formula	symmetry	system	theory	remark	result	observed
LaRh2Si2P	I4/mmm	-	DFT-LDA	-	volume 19 Å³ per atom	-
CsKHgO2	I4mm	-	SevenNet-l3i5+D3(BJ) (machine-learned potential)	-	lowest optical phonon at the zone centre (negative if imaginary) 44.03 cm⁻¹	-
LiRuCl6	R-3	-	r2SCAN meta-GGA	not the ground state	largest spin moment on one atom 1.851 μB	-
TiZrC	R-3m	-	HSE06 hybrid DFT	-	energy of formation -0.7 eV per atom	-
C5H3ClN2O2	P1	at 2 GPa	DSH	-	theoretical band gap 4.8 eV	-
GaAl2BN4	I-4	at 9 GPa	PBE0	-	theoretical smallest direct gap 5.098 eV	-
Ti4RuAlC2	P-6m2	-	r2SCAN meta-GGA	-	energy of formation -0.7 eV per atom	-
Ag2SbAlTe4	I-4	-	BEEF-vdW	-	lowest optical phonon at the zone centre (negative if imaginary) 19.18 cm⁻¹	-
Cd4Hg2STe5	P3m1	biaxially strained by +1% in the (0001) plane	PET-OMAD-S (machine-learned potential)	-	energy relative to the unstrained cell 1.407 meV/atom; mean in-plane stress, positive in tension 0.695 GPa	-
KRbMg3GeP4	P2	under uniaxial strain of +1.2% in the [001] direction	DFT-LDA	-	volume 24 Å³ per atom	-
Li2AgPS4	I-42m	-	r2SCAN meta-GGA	-	lattice constant a 5.593 Å; lattice constant c 10.18 Å; density 2.932 g/cm³; mean distance to the nearest neighbour 2.210 Å; mean distance from S to its nearest neighbour 2.055 Å	-
Pb2MgSSe2	Imm2	-	vdW-DF	-	energy of formation -0.9 eV per atom	-
TlSbF4	C2	biaxially strained by +1% in the (001) plane	HSE06 hybrid DFT	-	longest distance from F to its first shell of neighbours 2.070 Å	-
CaZnO2	I41/amd	-	DFT (PBEsol)	-	energy of formation -2.2 eV per atom	-
CsK2TeH	P4/mmm	-	revTPSS	-	volume 35 Å³ per atom	-
AuInPd2	P4mm	-	HSE06 hybrid DFT	-	density of states within about 0.2 eV of the Fermi level 0.286 states/eV per atom	-
zinc-blende ZnS	-	biaxially strained by -0.8% in the (110) plane	r2SCAN meta-GGA	without LO-TO splitting	top optical phonon 280 cm⁻¹	unstrained ZnS (F-43m): highest zone-centre phonon 277.5 cm⁻¹ (16 K, Raman scattering)
LaInF6	Fm-3m	-	DFT (PBEsol)	-	shear modulus (Hill average) 26.10 GPa; Young's modulus (Hill average) 70.24 GPa; elastic constant C11 191.8 GPa; elastic constant C12 17.70 GPa; elastic constant C44 8.01 GPa	-
silver	-	-	DFT (PBEsol)	-	electron-phonon coupling constant λ 0.123; electrons' mean free path at 300 K 52.97 nm	electron–phonon coupling constant 0.1 (point-contact (transport-like) lambda, free-electron model, point-contact spectroscopy)
BaPt4Au	P-6m2	-	HSE12s	-	density of states within about 0.4 eV of the Fermi level 0.506 states/eV per atom; highest zone-centre vibration of the computed cell 197.0 cm⁻¹; energy of mixing from BaPt5 and BaAu5 in the P6/mmm structure -4.738 meV/atom	-
CsAcSeS	P2/m	-	r2SCAN meta-GGA	-	theoretical band gap 2.8 eV	-
Y4SiGe3O14	Pm	-	DFT (PBEsol)	-	bulk modulus 101 GPa	-
ordered Ge0.625Si0.375	Cm	biaxially strained by +2% in the (010) plane	DFT-LDA	-	volume 22 Å³ per atom	-
HfPt2S3Se3	Cm	-	vdW-DF3-opt2	-	hole mass (harmonic mean over directions) 0.314 m_e	-